We ran optB88-vdW on Br2 Ge1 Se1 Sr4 [P2/m, #10] and found that its reflectance at 589 nm is 27.20 %, its refractive index at 589 nm is 2.702, its extinction coefficient at 589 nm is 1.068, its refractive index at 193 nm is 1.881 and its extinction coefficient at 193 nm is 1.301.
We ran DFT (r2SCAN) on La2Zn5Al3 [P-4m2] and found that its lattice constant a is 4.343 Å, its lattice constant c is 10.56 Å, its density is 5.718 g/cm³, its mean distance to the nearest neighbour is 2.691 Å, its shortest distance from La to its first shell of neighbours is 3.300 Å and its longest distance from La to its first shell of neighbours is 3.469 Å.
We ran DFT (r2SCAN) on Al3 La1 Mg4 [P4/mmm, #123] (under biaxial strain of -1% in the (100) plane) and found that its volume is 23.8 Å³/atom.
When HgScAu [P-62m] is calculated with SG4, the formation energy is -0.58 eV/atom.
When Bi [Pnma] is calculated with optPBE-vdW (remark: doubtful), the density of states within about 0.2 eV of the Fermi level is 0.493 states/eV per atom and the mean Fermi velocity is 5.963 10⁵ m/s.
When C1 Co1 Fe2 Sc1 [P4/mmm, #123] is calculated with rVV10, the density of states within about 0.2 eV of the Fermi level is 0.906 states/eV per atom and the spin polarisation near the Fermi level is -56.21 %.
We ran B3LYP on Na1 P2 Tl1 Zn2 [P-3m1, #164] and found that its calculated band gap is 1.52 eV.
We ran PET-OMat-S (machine-learned potential) on Ca1 In2 Pt4 Sn1 [R-3m, #166] (remark: doubtful: it relaxed to a cell whose proportions differ from the given one's by over 8%) and found that its bulk modulus is 79 GPa.
We ran EAM (force field) on Ag2 Au1 Pt1 [R-3m, #166] and found that its volume is 16.1 Å³/atom.
When B1 N5 Sc3 Y1 [Imm2, #44] is calculated with GW (G₀W₀@HSE06), the calculated band gap is 0.54 eV.
When CaTiH6 [R-3] is calculated with DFT-PBEsol (remark: doubtful: the result may have an error that comes from the set-up or the analysis), the reflectance at 589 nm is 10.55 %, the refractive index at 589 nm is 1.351 and the extinction coefficient at 589 nm is 0.717.
When B3Al5As3Sb5 [R3m] is calculated with DFT (r2SCAN), the elastic constant C44 is 38.34 GPa, the Poisson's ratio (Hill average) is 0.253, the Vickers hardness (empirical estimate) is 6.344 GPa, the longitudinal speed of sound in a polycrystal is 5.296 km/s, the transverse speed of sound in a polycrystal is 3.046 km/s and the elastic Debye temperature is 354.4 K.
When La2FePdGe4 [Amm2] (spins ferromagnetic) is calculated with DFT-PBEsol, the volume is 19.7 Å³/atom.
When La2PbZrO6 [R3] is calculated with hybrid DFT (HSE06), the calculated band gap is 4.21 eV.
We ran SCAN+rVV10 on La1 Mn2 Sn2 [I4/mmm, #139] and found that its net magnetic moment is 0.00 μB/atom.
We ran hybrid DFT (HSE06) on TiSiO4 [F-43m] and found that its lowest optical phonon at the zone centre (negative if imaginary) is 32.63 cm⁻¹.
When D022 niobium trialuminide [I4/mmm, #139] is calculated with RPA@r2SCAN, the energy relative to the Pm-3m structure is -184.5 meV/atom.
We ran hybrid DFT (HSE06) on Ga1 In1 O6 Sc2 [R3, #146] (under uniaxial strain of -0.75% in the [11-20] direction) and found that its calculated smallest direct gap is 4.908 eV.
When Ba2 O6 Ru1 Zn1 [Fm-3m, #225] is calculated with SevenNet-0 (machine-learned potential) (remark: not the ground state; without LO-TO splitting), the highest zone-center phonon frequency is 667 cm-1.
We ran rMGGAC on BeAg2GeTe3S [P1] and found that its calculated smallest direct gap is 1.589 eV.
When Ca3Ag2Al [P4/mmm] is calculated with DFT-PBEsol, the bulk modulus is 42 GPa.
When lanthanum scandate (LaScO3) [P3m1, #156] is calculated with DFT-PBEsol, the volume is 13.6 Å³/atom. In the lab, LaScO3 (Pnma) shows a volume of 13.31 Å³/atom (diffraction).
When Nb2MnFeIr2Al2 [P-4m2] (-0.75% biaxial strain in the (001) plane) is calculated with PBEsol+SOC, the net magnetic moment is 0.11 μB/atom.
We ran PET-MAD-S 1.6+D3(BJ) (machine-learned potential) on C22H10Cl4N2 [P-1, #2] (P = 2 GPa) and found that its volume is 11.0 Å³/atom. As measured, C22H10Cl4N2 (P-1) at ambient pressure has a volume of 12.57 Å³/atom (174 K, diffraction).
We ran PET-OMat-S (machine-learned potential) on PdPt2Ni4 [C2/m] and found that its bulk modulus is 202 GPa.
We ran hybrid DFT (HSE06) on Ca3 O14 Sc3 Sn2 Ta1 [P321, #150] (P = 12 GPa) and found that its mean electron effective mass is 0.57 m_e.
When Bi2 S6 Sr3 [R-3m, #166] (cell parameters taken from Sr3Bi2Se6) is calculated with HSE06+D3 (remark: doubtful: a control may not isolate what it is meant to, or may not be quite as described), the calculated smallest direct gap is 2.276 eV.
When La2 O4 Pb1 [Fd-3m, #227] is calculated with hybrid DFT (HSE06), the formation energy is -2.75 eV/atom.
We ran rev-vdW-DF2 on Pt1 S2 Sn1 Te2 [P2/m, #10] (under biaxial strain of -1.2% in the (001) plane) and found that its lattice constant a is 5.679 Å, its lattice constant b is 3.885 Å, its lattice constant c is 6.717 Å, its density is 7.119 g/cm³, its mean distance to the nearest neighbour is 2.556 Å and its shortest distance from Pt to its first shell of neighbours is 2.417 Å.
We ran DFT-PBEsol on MnCoPd2Ni2 [P2/m] and found that its shortest distance from Ni to its first shell of neighbours is 2.499 Å and its longest distance from Ni to its first shell of neighbours is 2.902 Å.
We ran WC on Bi1 Pt1 Se1 [Pmn21, #31] and found that its calculated band gap is 0.00 eV. When Bi1 Pt1 Se1 (pyrite type) is measured, the band gap is 0 eV (a metal, no gap).
We ran SCAN+rVV10 on Ga4AlAsP4 [Imm2] (+6.75% shear strain between [100] and [010]) and found that its mean electron effective mass is 0.32 m_e.